We ran LDA on alpha-Bi and found that its elastic constant C44 is 11.12 GPa. As measured, it has a C44 of 11.3 GPa (single crystal, 300 K).